Simulation summary

Compound; Symmetry; System; experiment; Functional; Result
I6PbSn; -; two-dimensional crystal; -; GGA-PBEsol; ionization energy 6.2 eV
Hg4MgS5; I-4m2; in the unit cell of CdHg4S5; -; r²SCAN; bulk modulus 53 GPa
FeMnNi5Pt; Immm; [001] axis strained uniaxially by +2%; -; r²SCAN; calculated band gap 0.0 eV
hexagonal cupric selenide; -; [0001] axis strained uniaxially by +2.4%; "unstrained CuSe (P63/mmc): density 6 g/cm³; unstrained CuSe (klockmannite, approximately B18 type, P63/mmc): a = 3.94, c = 17.25 Å (subcell; superstructure a'=12a)"; GGA-PBEsol; "lattice constant a 3.956 Å; lattice constant c 17.62 Å; density 5.946 g/cm³; mean distance to the nearest neighbour 2.355 Å; shortest distance from Cu to its first shell of neighbours 2.284 Å; longest distance from Cu to its first shell of neighbours 2.483 Å"
GaAlN2; Cm; Cm order with 44% unlike pairs; -; GGA-PBEsol; "density 4.745 g/cm³; mean distance to the nearest neighbour 1.908 Å; lattice constant a 11.55 Å; lattice constant b 3.147 Å; lattice constant c 7.457 Å; β of the conventional cell 105.0 °"
Hg5S3SeTe; R3m; -3% biaxial strain parallel to (0001); -; GGA-PBEsol; volume 27 Å³ per atom
SnGeO2; P4/nmm; +1.5% biaxial strain in the (001) plane, other dimensions held; -; DFT-LDA; "energy relative to the unstrained cell 4.741 meV/atom; mean in-plane stress, positive in tension 3.259 GPa"
LiCaSnNbO6; F-43m; -; -; MACE-MPA-0 (machine-learned potential); formation energy -2.4 eV per atom
CdO4Zn3; Cm; in the unit cell of MgZn3O4; CdO4Zn3 (alloy, P63mc): band gap 2.46 eV (film, near-band-edge luminescence); GGA-PBEsol; calculated band gap 0.3 eV
Al2CuRh; P4/mmm; -; -; GGA-PBEsol; elastic Debye temperature 455.3 K
AgAu3Se2; R-3m; -; -; PET-MAD-S 1.6 (machine-learned potential); formation energy 0.1 eV per atom
GaAl5N4As2; P3m1; +3% biaxial strain in the (0001) plane; -; GGA-PBE; strain normal to the (0001) plane -1.986 %